First-principles data

Q: What does HSE06 give for zinc-blende CdTe [F-43m] (temperature: 300)?
A: The BTE-calculated κ_latt in the direction of easiest heat flow at 300 K (DFT-HSE06) is 6.85 W/(m K), the mean phonon thermal conductivity κph at 300 K for isotopically pure material (Boltzmann transport, HSE06) is 6.98 W/(m K), the relative contribution of four-phonon processes to the scattering of heat-carrying modes at 300 K, from the Boltzmann transport equation with HSE06 is 23.4 %, the cutoff MFP giving half of the total lattice thermal conductivity at 300 K by the BTE with the HSE06 hybrid functional is 188.4 nm, the BTE-calculated a-axis lattice thermal conductivity κL at T = 300 K at the HSE06 level is 6.85 W/(m K) and the κph,b (300 K, HSE06 BTE) is 6.85 W/(m K).
Measurements on it find a thermal conductivity of 0.06 W/(cm K) (zincblende).

Q: What does r²SCAN give for Mg16CdAl12 [I-43m]?
A: The mean atomic volume is 19.7 A^3/atom.

Q: What does r²SCAN give for HfZr4C4 [C2/m]?
A: The theoretical density is 7.55 g cm⁻³, the decomposition energy ΔEd (compound minus competing phases) is 6 meV atom⁻¹, the atomisation energy per atom is 7.59 eV/atom and the D(EF) is 0.25 per eV per atom.

Q: What does r2SCAN with independent particles and HSE06's gap, where absorption reaches 1 per μm give for orthorhombic yttrium tungstate [Pbcn] (remark: by direct transitions alone, 0.10 eV above the indirect gap)?
A: The optical absorption edge taken at α = 1 μm⁻¹ is 6.27 eV.

Q: What does Eliashberg theory (on r2SCAN's linear response, with PBEsol's spin-orbit correction) give for TiTa2Nb2 [C2/m]?
A: The clean-limit coherence length is 7.7 nm, the λep⟨(ħω)²⟩ in r²SCAN, including any correction for spin–orbit coupling is 393 meV² and the logarithmic moment ω_log of the Eliashberg spectral function at the r2SCAN level, after any spin-orbit correction is 13.3 meV.

Q: What does r²SCAN give for ScHfGaGe3 [Amm2]?
A: The ratio of the second-largest to the largest principal plasma energy is 0.90, the solar absorptance αs (flat surface) is 40 %, the daylight transmittance at a film thickness of 10 nm is 20 %, the plasmonic quality factor −ε1/ε2 at 633 nm is 0.00, the reflectance (633 nm) is 55 % and the polarization contrast in reflectance at 633 nm is 3 points.

Q: What does r2SCAN+rVV10 give for Ca2Si3O8 [C2/m]?
A: The theoretical density is 3.63 g cm⁻³, the decomposition energy ΔEd (compound minus competing phases) is 135 meV atom⁻¹ and the atomisation energy per atom is 6.33 eV/atom.

Task: estimate the r²SCAN result for Mg2ZrIn3 [P4/mmm].
Answer: mean atomic volume 22.3 A^3/atom

Q: What does r²SCAN give for TiNbSbO6 [P-1]?
A: The mean atomic volume is 12.3 A^3/atom.

Task: estimate the HSE06+D3 result for FeOCl (iron(III) oxychloride) [Pmmn].
Answer: ν of the strongest IR band at the HSE06 level 472 1/cm, IR intensity of the strongest mode (HSE06) 980 km/mol per formula unit, volume-normalized sum of all IR mode intensities calculated with HSE06 39.66 km/mol per Å³, HSE06 intensity of the strongest IR band as a share of the total IR intensity 50 % and maximum phonon frequency ω_max at Γ (HSE06, no NAC) 666 1/cm

Q: What does r2SCAN+rVV10 give for the (112) surface plane of double perovskite LiSr2ReO6 [I4/m]?
A: The surface energy is 0.92 J m-2.

Task: estimate the r²SCAN result for CaCu4As3 [P4/mmm].
Answer: mean atomic volume 16.7 A^3/atom

Task: estimate the Boltzmann equation in the hybrid HSE06 result for CuBS2 [I-42d].
Answer: κC/(κP + κC) at 300 K (phonon BTE, HSE06) 2.17 %, lattice thermal conductivity anisotropy ratio κ_max/κ_min at 300 K (BTE, HSE06) 1.18, lattice thermal conductivity along the least conductive direction at 300 K (BTE, HSE06) 10.24 W/(m K), HSE06 mean relative line width of the phonon modes at 300 K from the Peierls-Boltzmann equation 1.78 % and directionally averaged HSE06 κL at 300 K 10.84 W/(m K)

Q: What does r2SCAN+rVV10 give for CaO (burnt lime) [P63/mmc]?
A: The shear elastic modulus is 35 GPa and the Young's modulus is 95 GPa.
Experimentally, CaO (Fm-3m) has a shear modulus of 76.1 GPa (polycrystal, 298 K) and a Young's modulus of 200 GPa (ceramic).

Task: estimate the r2SCANh result for MgHgTe2 [I-42d].
Answer: computed electronic band gap 1.70 eV

Q: What does r²SCAN give for YZrB4 [P6/mmm]?
A: The mean atomic volume is 11.1 A^3/atom.

Q: What does HSEsol give for Mg2HgTe3 [Imm2]?
A: The net spin moment is 0.00 μB/atom.

Q: What does GGA-PBEsol give for Ca3Pd2Ga2 [Pbcm]?
A: The net spin moment is 0.00 μB/atom.

Task: estimate the DD-RSH-CAM with spin-orbit coupling result for ZnTiNb2O8 [P2].
Answer: computed minimum direct energy gap less the fundamental gap with the dielectric-dependent range-separated hybrid DD-RSH-CAM 0.03 eV

Q: What does r²SCAN give for AlB2-type ytterbium disilicide?
A: The bulk elastic modulus is 80 GPa.

Q: What does r²SCAN give for YTiB4 [P6/mmm]?
A: The λep⟨(ħω)²⟩ in r²SCAN, including any correction for spin–orbit coupling is 813 meV² and the logarithmic moment ω_log of the Eliashberg spectral function at the r2SCAN level, after any spin-orbit correction is 44.8 meV.

Task: estimate the r²SCAN result for HoRu2B2 [Fddd].
Answer: shear elastic modulus 58 GPa and Young's modulus 158 GPa

Task: estimate the GGA-PBEsol result for InGeTe3 [R-3].
Answer: net spin moment 0.00 μB/atom

Q: What does Meep, on r2SCAN give for Cs2Mg5Ga3 [I4/mmm]?
A: The ER of the wire-grid polarizer (WGP) at 365 nm is 25.3 dB and the transmission of the wire grid at 365 nm is 71 %.

Task: estimate the strained cells' stresses (r2SCAN) result for AgHgSI [P212121].
Answer: input longitudinal modulus for the AMSET calculation 32 GPa

Task: estimate the r2SCAN, for the best-conducting or the mean polarisation result for Co2MnAl [Fm-3m] (remark: above a zero of ε1 at 0.84 eV that is too damped to count).
Answer: energy ħω_pl of the lowest plasma resonance (highest-conductivity or mean polarisation) 17.01 eV

Task: estimate the Boltzmann equation in the hybrid HSE06 result for Sc2O3 (scandium sesquioxide) [R-3c].
Answer: κC/(κP + κC) at 300 K (phonon BTE, HSE06) 3.17 %, lattice thermal conductivity anisotropy ratio κ_max/κ_min at 300 K (BTE, HSE06) 1.01, HSE06 lattice thermal conductivity along the least conductive direction at 300 K 15.5 W/(m K), HSE06 mean relative line width of the phonon modes at 300 K from the Peierls-Boltzmann equation 1.40 % and average κL at 300 K (HSE06, BTE) 15.55 W/(m K)
In experiments on Sc2O3 (Ia-3), the thermal conductivity is 18 W/(m K) (295 K).

Q: What does r2SCAN+rVV10 give for monoclinic Nd4Al2O9?
A: The enthalpy of formation is -3.61 eV/atom.

Task: estimate the Meep, on r2SCAN+rVV10 result for NaRh6Sb4 [P-6m2].
Answer: ER of the wire-grid polarizer (WGP) at 193 nm 20.4 dB and transmission of the wire grid at 193 nm 27 %

Task: estimate the r²SCAN result for Ta4NbB6 [Cmmm].
Answer: bulk elastic modulus 301 GPa

Task: estimate the rev-vdW-DF2 result for Pr2Ga [Pnma].
Answer: mean atomic volume 28.2 A^3/atom
When Pr2Ga (Pnma) is measured, the volume is 28.10 Å³/atom (diffraction).

Q: What does r²SCAN give for TiNb2O6 [P321]?
A: The net spin moment is 0.22 μB/atom.